Calculated properties

InZnGeN3 in P21 by RS-DDH -> computed largest Eg near the Fermi energy 2.170 eV, computed HOMO-LUMO gap 2.170 eV
Li6PO5Br in F-43m, neutral vacancy on the O sublattice (6-fold site), 52 atoms per supercell by TASK (remark: doubtful) -> computed largest Eg near the Fermi energy 4.097 eV
Ruddlesden-Popper Sr2TiO4 in I4/mmm, K substituting for Sr, 1 in 10 by r2SCAN+D3(BJ)-ATM -> computed largest Eg near the Fermi energy 2.419 eV, computed HOMO-LUMO gap 0.000 eV [measured: Sr2TiO4 (I4/mmm): optical gap = 3.46 eV (from a Tauc plot for an indirect gap, at an unstated temperature, by diffuse reflectance, on a powder)]
NaCsSe in P4/nmm by r2SCAN meta-GGA -> computed largest Eg near the Fermi energy 2.706 eV, computed HOMO-LUMO gap 2.706 eV
FeCaO2Cl in C2/m by HSE06 hybrid DFT (remark: not the ground state) -> computed largest Eg near the Fermi energy 2.881 eV, computed HOMO-LUMO gap 2.881 eV, highest spin magnetic moment among all atomic sites 4.037 Bohr magnetons
ordered K0.5Na0.5LiS in P4mm, Ba-for-K substitution, substituted fraction x = 1/4 by HSE06 hybrid DFT -> computed largest Eg near the Fermi energy 3.225 eV, computed HOMO-LUMO gap 0.000 eV
ordered Mg0.4Cd0.6S0.8Te0.2 in R3m by HSE06 hybrid DFT -> computed largest Eg near the Fermi energy 1.260 eV, computed HOMO-LUMO gap 1.260 eV
pyrite-type cadmium peroxide by MS1 -> computed largest Eg near the Fermi energy 1.950 eV, computed HOMO-LUMO gap 1.950 eV